With PBEsol, we obtain for Mg3Y2Sc (space group P4/mmm) (remark: without LO-TO splitting) a highest optical phonon frequency at Γ of 244 cm-1.

With PET-OMat-S (machine-learned potential), we obtain for NbW<sub>4</sub>TiC<sub>6</sub> (space group P-6m2, hexagonal) (remark: without LO-TO splitting) a highest optical phonon frequency at Γ of 737 cm-1.

Calculations on Ni<sub>3</sub>Co (space group Pm-3m, cubic) (in the Ni<sub>3</sub>Sn lattice) with PET-OMat-S (machine-learned potential) (remark: without LO-TO splitting) yield a highest optical phonon frequency at Γ of 166 cm-1.

Calculations on RaAlInTe<sub>4</sub> (space group I222, orthorhombic) (+2.4% uniaxial deformation along [100]) with r2SCAN (remark: without LO-TO splitting) yield a highest optical phonon frequency at Γ of 306 cm-1.

With MACE-MPA-0 (machine-learned potential), we obtain for NaVNiAs<sub>2</sub> (space group I-4m2, tetragonal) (remark: without LO-TO splitting) a highest optical phonon frequency at Γ of 227 cm-1.

With PBEsol, we obtain for zinc-blende indium mononitride (at 5 gigapascals) (remark: without LO-TO splitting) a highest optical phonon frequency at Γ of 476 cm-1. When InN (F-43m) is measured, the highest zone-centre phonon is 457 cm⁻¹ (film, Raman scattering).

Calculations on CsAgAlF<sub>6</sub> (space group C2, monoclinic) with SevenNet-0 (machine-learned potential) (remark: doubtful; without LO-TO splitting) yield a highest optical phonon frequency at Γ of 491 cm-1.

With PET-OMAD-S (machine-learned potential), we obtain for RhIn<sub>2</sub> (space group Fm-3m, cubic) (in the AuIn<sub>2</sub> lattice) (remark: without LO-TO splitting) a highest optical phonon frequency at Γ of 115 cm-1.

Calculations on Cd2Be2S3Se (space group Amm2) (at 10 GPa) with r2SCAN (remark: without LO-TO splitting) yield a highest optical phonon frequency at Γ of 606 cm-1.

With SevenNet-0 (machine-learned potential), we obtain for La<sub>2</sub>CN<sub>2</sub>O<sub>2</sub> (space group P-3m1, trigonal) (remark: without LO-TO splitting) a highest optical phonon frequency at Γ of 2108 cm-1.

With PBEsol, we obtain for Y<sub>6</sub>MoO<sub>12</sub> (space group R-3, rhombohedral) (remark: without LO-TO splitting) a highest optical phonon frequency at Γ of 747 cm-1.

Calculations on Ag<sub>2</sub>HgSnSTe<sub>3</sub> (space group Cm, monoclinic) (at 2 gigapascals) with r2SCAN (remark: without LO-TO splitting) yield a highest optical phonon frequency at Γ of 319 cm-1.

Calculations on cadmium(II) selenide (space group R3m, rhombohedral) with PET-MAD-S 1.6 (machine-learned potential) (remark: without LO-TO splitting) yield a highest optical phonon frequency at Γ of 198 cm-1.

With PET-OMAD-S (machine-learned potential), we obtain for Hg<sub>3</sub>Zn<sub>5</sub>S<sub>5</sub>Se<sub>3</sub> (space group P3m1, trigonal) (biaxially strained by -2.4% in the (0001) plane) (remark: without LO-TO splitting) a highest optical phonon frequency at Γ of 329 cm-1.

With r2SCAN, we obtain for Be<sub>2</sub>SnSiP<sub>4</sub> (space group I-4, tetragonal) (remark: without LO-TO splitting) a highest optical phonon frequency at Γ of 598 cm-1.

With r2SCAN, we obtain for NiPt<sub>3</sub> (space group Pm-3m, cubic) (in the TaPt<sub>3</sub> lattice) (remark: without LO-TO splitting) a highest optical phonon frequency at Γ of 154 cm-1.

Calculations on Al<sub>4</sub>NSb<sub>3</sub> (space group I-42m, tetragonal) with r2SCAN (remark: without LO-TO splitting) yield a highest optical phonon frequency at Γ of 568 cm-1.

Calculations on KGaSnS4 (space group I-4) (+0.75% biaxial strain in the (001) plane) with PBEsol (remark: without LO-TO splitting) yield a highest optical phonon frequency at Γ of 361 cm-1.

Calculations on Al<sub>2</sub>BiSbO<sub>8</sub> (space group Cmmm, orthorhombic) with r2SCAN (remark: without LO-TO splitting) yield a highest optical phonon frequency at Γ of 779 cm-1.

Calculations on KIF<sub>2</sub> (space group P6<sub>3</sub>/mmc, hexagonal) (+3% biaxial strain parallel to (10-10), zero out-of-plane strain) with PBEsol (remark: without LO-TO splitting) yield a highest optical phonon frequency at Γ of 456 cm-1.

Calculations on Ni2SiO4 (space group Fd-3m) (+1.5% biaxial strain in the (111) plane) with PBEsol (remark: without LO-TO splitting) yield a highest optical phonon frequency at Γ of 790 cm-1. When unstrained Ni2SiO4 (Fd-3m) is measured, the highest zone-centre phonon is 848 cm⁻¹ (Raman).

With PET-OMat-S (machine-learned potential), we obtain for NbVPt8 (space group Cmmm) (on the lattice of NbVAu8) (remark: without LO-TO splitting) a highest optical phonon frequency at Γ of 193 cm-1.

Calculations on La6Sb3Se2S (space group C2/m) (+1.5% uniaxial strain along [010]) with PBEsol (remark: without LO-TO splitting) yield a highest optical phonon frequency at Γ of 199 cm-1.

With MACE-MPA-0 (machine-learned potential), we obtain for Mg<sub>4</sub>Bi<sub>2</sub>O (space group I4/mmm, tetragonal) (remark: without LO-TO splitting) a highest optical phonon frequency at Γ of 384 cm-1.

With PET-OMAD-S+D3(BJ) (machine-learned potential), we obtain for Hg7S6Se (space group R3m) (remark: without LO-TO splitting) a highest optical phonon frequency at Γ of 294 cm-1.

With r2SCAN, we obtain for zinc monoxide (space group P3m1, trigonal) (remark: without LO-TO splitting) a highest optical phonon frequency at Γ of 560 cm-1. In the lab, ZnO (P63mc) shows a highest zone-centre phonon of 552 cm⁻¹ (the silent B1 mode, at 10 K, by inelastic neutron scattering, on a single crystal).

With r2SCAN, we obtain for aluminum orthoniobate (space group P2/c, monoclinic) (remark: without LO-TO splitting) a highest optical phonon frequency at Γ of 849 cm-1.

Calculations on In<sub>4</sub>PAs<sub>2</sub>Sb (space group P-42m, tetragonal) with PBEsol (remark: without LO-TO splitting) yield a highest optical phonon frequency at Γ of 284 cm-1.

Calculations on Zr<sub>3</sub>GeO<sub>8</sub> (space group I-42m, tetragonal) (biaxially strained by +1% in the (110) plane) with PBEsol (remark: without LO-TO splitting) yield a highest optical phonon frequency at Γ of 732 cm-1.

With rVV10, we obtain for ClF (space group P21/c) (remark: without LO-TO splitting) a highest optical phonon frequency at Γ of 609 cm-1.

Calculations on In<sub>2</sub>AlGaTe<sub>4</sub> (space group I-42m, tetragonal) with HISS (remark: without LO-TO splitting) yield a highest optical phonon frequency at Γ of 343 cm-1.

With PBEsol, we obtain for BaSrCu2 (space group P4/mmm) (remark: without LO-TO splitting) a highest optical phonon frequency at Γ of 125 cm-1.